Computed values

- TiCl₂I₂ in Cmmm: r2SCAN computed bandgap energy 0.77 eV
- VAu2 in Immm: rMS-RPBEl heat of formation -0.19 eV atom⁻¹
- Mo₃NbTi₂ in C2/m: PET-MAD-S 1.6 (machine-learned potential) heat of formation -0.12 eV atom⁻¹
- rock salt indium monoselenide: LDA (VWN) density of states within about 0.4 eV of the Fermi energy 0.462 states/eV per atom
- Al2SeS in Cmme, 2 + 2 superlattice: PET-OMAD-S (machine-learned potential) cell volume per atom 18.4 Å^3/atom
- Hg4SrAs2 in R-3m: HSE06 density of states within about 0.4 eV of the Fermi energy 0.276 states/eV per atom
- In₃AgSb₂Se₂ in P4̄m2: PBEsol heat of formation -0.19 eV atom⁻¹
- B2 CuPd in Pm3̄m: SG4 cell volume per atom 13.0 Å^3/atom; vs experimental value: volume = 13.34 Å³/atom (diffraction)
- GaAlAg₂O₄ in P3̄m1, SL with (m, n) = (3, 3): PBEsol heat of formation -1.65 eV atom⁻¹
- AuRbC₂ in P4/mmm: TASK E_onset (α = 10 μm⁻¹) 3.139 eV, reflectivity at 589 nm 11.45 %, refractive index at 589 nm 2.023, 589 nm extinction coefficient 0.000, refractive index at 193 nm 1.437, 193 nm extinction coefficient 0.505
- titanium in P6/mmm: PBEsol+DMFT largest lasting magnetic moment of any d shell in the paramagnetic regime 0.125 μ_B, maximum equal-time d-shell moment 1.696 μ_B, quasiparticle mass enhancement 1.214
- tetragonal barium tungstate: r2SCAN heat of formation -2.88 eV atom⁻¹; vs experimental value: formation enthalpy = -402 kcal/mol (298 K)
- SnPtBaGe₂ in I4mm: HISS density of states within about 0.4 eV of the Fermi energy 0.293 states/eV per atom
- V3Mo3Si2 in R-3, 2 + 2 superlattice: HSE06 computed bandgap energy 0.00 eV
- InCuAuNi in P4₂/mmc: HSE06 computed bandgap energy 0.00 eV
- ordered Ta₁.₅Nb₁.₅Te in R3̄, SL with (m, n) = (2, 2): PET-MAD-S 1.6 (machine-learned potential) heat of formation -0.09 eV atom⁻¹
- HfNbCS in P-6m2: WC density of states within about 0.4 eV of the Fermi energy 0.346 states/eV per atom
- MnGaB in C2/m: HSE06 heat of formation 0.43 eV atom⁻¹
- ScCdMgN in P2/m, SL with (m, n) = (1, 1): r2SCAN+D3(BJ) cell volume per atom 17.7 Å^3/atom
- Mn3Fe3Ge2 in Pmmm, 1 + 1 superlattice: LDA density of states within about 0.4 eV of the Fermi energy 1.055 states/eV per atom, spin polarization near the Fermi level 23.56 %, largest atomic spin magnetic moment 2.224 μ_B
- Ca2Pb4Te3Se3 in Pmmm, 1 + 1 superlattice: r2SCAN cell volume per atom 31.6 Å^3/atom
- delafossite silver indium oxide: PBEsol cell volume per atom 14.7 Å^3/atom; vs experimental value: volume = 14.63 Å³/atom (diffraction)
- ZnAuPt₂Sr₂Ba₂ in P3m1, SL with (m, n) = (4, 4): r2SCAN cell volume per atom 37.0 Å^3/atom
- Pd₂Pt₂Mo in C2/m: EAM (force field) Debye temperature derived from elastic moduli 236.5 K